At the HSE06 level, YLuCu4O8 (I-4, #82) shows a maximum spin magnetic moment on a single atom of 0.458 μ_B. According to r²SCAN, C_Se in sphalerite-type CdSe (1/16 substitution) (remark: doubtful) has a maximum spin magnetic moment on a single atom of 0.882 μ_B. At the HSE06 level, NdTlS2 (R-3m, #166) shows a maximum spin magnetic moment on a single atom of 2.837 μ_B. At the r²SCAN+rVV10 level, perovskite ScVO3 shows a maximum spin magnetic moment on a single atom of 1.589 μ_B. According to M05-2X, Cr2Cu2SbS6 (C2/m, #12) has a maximum spin magnetic moment on a single atom of 3.140 μ_B. At the r²SCAN level, a TiVO4(001) slab (C2/m, #12) (6.2 Å thick layer) shows a maximum spin magnetic moment on a single atom of 0.728 μ_B. At the PBEsol+SOC level, Cs6Li9SBr14 (Cm) shows a maximum spin magnetic moment on a single atom of 0.427 μ_B and a magnitude of the largest atomic orbital magnetic moment of 0.013 μ_B. At the HSE06+D3 level, a sheet of CuC4N2H4Cl2 (C2/m) (3 layers) shows a maximum spin magnetic moment on a single atom of 0.661 μ_B. At the HSE06+D3(BJ) level, NbV3S8 (Imm2, #44) shows a maximum spin magnetic moment on a single atom of 1.375 μ_B. According to r²SCAN, the (010) surface of HNiOCl (R3m) (8.1 Å film) (remark: doubtful: the result may have an error that comes from the set-up or the analysis) has a maximum spin magnetic moment on a single atom of 1.659 μ_B. According to PBEsol, K4RhO5 (I4, #79) has a maximum spin magnetic moment on a single atom of 1.178 μ_B. At the HSE06 level, the (001) surface of UCrO4 (P21/c) (5.3 Å film) shows a maximum spin magnetic moment on a single atom of 2.337 μ_B. At the rev-vdW-DF2 level, a neutral W vacancy in WMn2Si (P4/mmm) (32-atom cell) shows a maximum spin magnetic moment on a single atom of 0.769 μ_B. At the TM level, Ni2SiO4 (Fd-3m) shows a maximum spin magnetic moment on a single atom of 0.000 μ_B. Experiment gives Ni2SiO4 (Pnma) an ordered moment of 2.03 μB (for Ni, 2 K, neutron powder diffraction). According to HISS, a CuCo2As2O8(001) slab (P-1, #2) (6.2 Å thick layer) has a maximum spin magnetic moment on a single atom of 2.650 μ_B. According to PBEsol, a Cd4MnS4Se(100) slab (I-4, #82) (9.2 Å thick layer) has a maximum spin magnetic moment on a single atom of 4.020 μ_B.